First-principles data

Mg2Ga [P63/mmc]; WC; density of states within about 0.4 eV of the Fermi energy 0.404 states/eV per atom
(110) cubic V2CrMn surface [Fm-3m], 4.0 Å thick film; r2SCAN meta-GGA; WF 4.65 eV
monoclinic PtCu5 [Cm], neutral Cu antisite on the Pt site, copper-rich, 36 atoms/cell; r2SCAN meta-GGA; energy of formation 0.00 eV
monoclinic Zr6C5O [C2/m], C-site B (site 1 of 3), 1 out of 20; r2SCAN+SOC; density of states within about 0.4 eV of the Fermi energy 0.201 states/eV per atom
rhombohedral Sc2InS [R-3m], S-site Br, 1 out of 7; r2SCAN meta-GGA; density of states within about 0.4 eV of the Fermi energy 0.465 states/eV per atom
monoclinic Ca2La2Ru [P2/m], Ru-site Fe, 1 out of 6; r2SCAN meta-GGA (remark: doubtful: the cells may differ in a second way, such as a distortion that only some of them made, so their differences needn't come from the stated change); a-axis length 5.469 Å; unit-cell edge length b 5.469 Å; c lattice constant 5.965 Å; avg. dopant–NN distance (6 neighbors) 2.792 Å; relative change in mean atomic volume 0.089 %
tetragonal Sn2HgS3 [I4/mmm]; r2SCAN meta-GGA; density of states within about 0.2 eV of the Fermi energy 0.273 states/eV per atom
monoclinic CsGaS3 [P21/c]; DFT (PBEsol); theoretical widest band gap in the vicinity of the Fermi level 2.413 eV; theoretical HOMO-LUMO gap 2.413 eV [expt.: band gap 2.78 eV (powder, optical absorption edge)]
(100) tetragonal Ta8Sn surface [I4/mmm], 14.7 Å thick film; HSE06 hybrid DFT; WF 4.11 eV
SrMg6Au4 [P-6m2], neutral Au vacancy (9-fold site), 33-atom cell, from the pure elements; r2SCAN meta-GGA; energy of formation 2.23 eV
(001) monoclinic PdAu6In2 surface [C2/m], 8.0 Å thick film; r2SCAN+SOC; density of states within about 0.2 eV of the Fermi energy 0.356 states/eV per atom
cubic Fr2AgBiCl6 [Fm-3m], neutral vacancy on the Fr sublattice, 30-atom cell, chemical potentials of the pure elements; PET-MAD-S 1.6 (machine-learned potential); energy of formation 2.99 eV
V3Cr2Al2 [R-3m]; MACE-MPA-0 (machine-learned potential); wavenumber of the lowest-lying optical phonon at the Brillouin zone centre (negative if imaginary) 161.2 1/cm
(100) monoclinic IrBiSb surface [P21/c], 18.3 Å thick film; HSE06 hybrid DFT; theoretical bandgap energy 0.00 eV
monoclinic WReS3Se [Cm], isolated sheet, 1 monolayer; DFT-LDA; density of states within about 0.2 eV of the Fermi energy 0.547 states/eV per atom
orthorhombic ordered In0.4Ga0.6Sb [F222], Sb-site As (next to 4 Ga and 2 Sb), 1 out of 15; r2SCAN meta-GGA; density of states within about 0.4 eV of the Fermi energy 0.383 states/eV per atom
tetragonal TiCo2Ni3Al4 [P4mm], Al-site Ge (site 3 of 4), 1 out of 16; PBEsol+DMFT; largest persistent d-electron local moment in the paramagnet 0.291 Bohr magnetons; largest instantaneous d-shell magnetic moment 1.637 Bohr magnetons
Co4InSe8 [F-43m]; r2SCAN+SOC; density of states within about 0.4 eV of the Fermi energy 0.530 states/eV per atom
CaAlSiH [P3m1], (11-20) surface, 6.2 Å film; HSE06 hybrid DFT; theoretical E_g^dir 1.248 eV
tetragonal Ta4Ru2NiPdSn4 [I-4]; HSE06 hybrid DFT; G_VRH 79.64 GPa; Hill-averaged Young's modulus 207.7 GPa; mixing energy relative to Ta2RuNiSn2 and Ta2RuPdSn2 in the I-42d structure 3.027 meV per atom; Poisson's ratio (Voigt–Reuss–Hill average) 0.304; speed of sound (longitudinal, polycrystalline) 4.982 km s⁻¹; speed of sound (shear waves, polycrystal) 2.644 km s⁻¹
orthorhombic SrCu [Pnma], neutral B in an interstitial position, copper-rich, 32 atoms/cell; BEEF-vdW (remark: doubtful: it includes the strain energy of another functional's geometry); energy of formation 1.57 eV
trigonal ordered HfSe1.75Te0.25 [P3m1], neutral vacancy on the Se sublattice (site 7 of 7), 36-atom cell, chemical potentials of the pure elements; r2SCAN+D3(BJ); energy of formation 4.19 eV
monoclinic KBiO2 [C2/c], Bi-site Pb, 1 out of 8; v2-sregTM; net spin magnetization integrated over the cell 1.018 Bohr magnetons; maximum local spin moment 0.160 Bohr magnetons
V2MoAu [P4/mmm], (110) surface, 6.6 Å film; r2SCAN+D3(BJ)+SOC; WF 4.67 eV